{"compound": "TaTi2Sb", "space_group": "P42/mmc", "system": "neutral titanium-on-antimony antisite defect (TiSb), 32-atom simulation cell", "method": "HSE", "density of states N(E) averaged over approximately EF ± 0.4 eV [states/eV per atom]": 0.942}
{"compound": "PbKF2Br", "space_group": "C2/c", "system": "barium replacing potassium (BaK), on 1 of 6 sublattice sites", "method": "GGA-PBEsol", "substitution energy [eV]": -0.38}
{"compound": "SnGaBaH", "space_group": "P3m1", "system": "(11-20) surface plane, 9.0 Å thick film", "method": "r²SCAN", "computed bandgap energy [eV]": 0.65}
{"compound": "AuCuF5", "space_group": "C2/c", "system": "lithium replacing copper (LiCu), on 1 of 4 sublattice sites", "method": "HSE", "remark": "doubtful", "computed largest energy gap near the Fermi level [eV]": 2.922}
{"compound": "ULi4O5", "space_group": "I4/m", "system": "phosphorus replacing oxygen (PO) (next to 5 Li and 1 U), on 1 of 20 sublattice sites", "method": "r²SCAN", "net spin magnetic moment per cell [μ_B]": 1, "maximum local spin moment [μ_B]": 0.389}
{"compound": "thallium hexafluorogermanate (Tl2GeF6)", "space_group": "Fm-3m", "method": "HSE", "computed bandgap energy [eV]": 6.02}
{"compound": "plutonium(III) hydride (PuH3)", "space_group": "P63/mmc", "method": "HSE", "density of states N(E) averaged over approximately EF ± 0.4 eV [states/eV per atom]": 0.010, "maximum local spin moment [μ_B]": 4.168}
{"compound": "ordered Ta3.5Nb0.5N3", "space_group": "C2/m", "method": "HSE", "density of states N(E) averaged over approximately EF ± 0.4 eV [states/eV per atom]": 0.260, "mixing energy relative to Nb4N3 and Ta4N3 in the I4/mmm structure [meV atom⁻¹]": 1.897}
{"compound": "GaFe6Mn", "space_group": "P-6m2", "method": "GGA-PBEsol", "remark": "doubtful", "density of states N(E) averaged over approximately EF ± 0.4 eV [states/eV per atom]": 1.027, "spin polarization P close to the Fermi level [%]": 1.61, "maximum local spin moment [μ_B]": 2.499}
{"compound": "NbHf5TiC7", "space_group": "Cm", "system": "neutral niobium-on-hafnium antisite defect (NbHf) (site 5 of 5), 42-atom simulation cell", "method": "r²SCAN+D3(BJ)", "density of states N(E) averaged over approximately EF ± 0.4 eV [states/eV per atom]": 0.189}
{"compound": "Rb2MgMnF6", "space_group": "P4/mmm", "method": "mBEEF", "remark": "not the ground state", "ΔEf [eV atom⁻¹]": -3.25}
{"compound": "MnRh2Al", "space_group": "Fm-3m", "system": "(110) surface, 4.2 Å film", "method": "r²SCAN", "density of states N(E) averaged over approximately EF ± 0.2 eV [states/eV per atom]": 0.680, "maximum local spin moment [μ_B]": 4.155}
{"compound": "PdPtMg2", "space_group": "Cmmm", "method": "r²SCAN", "density of states N(E) averaged over approximately EF ± 0.4 eV [states/eV per atom]": 0.228}
{"compound": "InVO4", "system": "(001) film, about 7 Å thick", "method": "GGA-PBEsol", "computed min. direct gap [eV]": 1.802}
{"compound": "FePd2Ni5", "space_group": "Pbam", "system": "neutral Fe-on-Ni antisite (site 3 of 3), 32-atom cell", "method": "HISS", "remark": "doubtful: the cells may be in different spin or electronic states, so their differences needn't come from the stated change", "density of states N(E) averaged over approximately EF ± 0.4 eV [states/eV per atom]": 0.213, "spin polarization P close to the Fermi level [%]": -23.63, "net spin magnetic moment per cell [μ_B]": 36.84}
{"compound": "Zr4PtAg", "space_group": "P4/mmm", "system": "neutral Ag-on-Zr antisite (14-fold site), 24-atom cell", "method": "BEEF-vdW", "density of states N(E) averaged over approximately EF ± 0.4 eV [states/eV per atom]": 0.789}
{"compound": "MoTi", "space_group": "Pmmn", "system": "(100) surface plane, 11.1 Å thick film", "method": "PET-OMat-S (machine-learned potential)", "surface energy [J/m²]": 2.04}
{"compound": "orthorhombic zinc silicon nitride", "system": "antimony replacing zinc (SbZn), on 1 of 8 sublattice sites", "method": "r²SCAN+D4", "remark": "doubtful: it includes the strain energy of another functional's geometry", "substitution energy [eV]": 5.77}
{"compound": "SnPb2Se2Te", "space_group": "P-3m1", "system": "chlorine replacing tellurium (ClTe), on 1 of 4 sublattice sites", "method": "r²SCAN", "substitution energy [eV]": -0.53}
{"compound": "rock-salt SnTe", "space_group": "Fm-3m", "system": "S substituting for Te, 12.5% S", "expt.": "undoped SnTe (Fm-3m): band gap 0.2 eV", "method": "r²SCANh", "computed largest energy gap near the Fermi level [eV]": 0.352}
{"compound": "Ga2Pd4YCa", "space_group": "P-6m2", "system": "neutral yttrium-on-gallium antisite defect (YGa), relative to the pure elements, supercell of 32 atoms", "method": "SevenNet-l3i5 (machine-learned potential)", "defect formation enthalpy ΔHf [eV]": 0.48}
{"compound": "ZnY4Se3", "space_group": "Pm-3m", "method": "HSE", "computed electronic gap between occupied and empty levels [eV]": 0.000}
{"compound": "CrAsTe", "space_group": "P213", "method": "GGA-PBEsol", "ΔEf [eV atom⁻¹]": -0.10}
{"compound": "Pd3SeSTe4", "space_group": "Cm", "system": "Sb substituting for Te (site 1 of 4), 1 in 12", "method": "vdW-DF2", "density of states N(E) averaged over approximately EF ± 0.4 eV [states/eV per atom]": 0.551}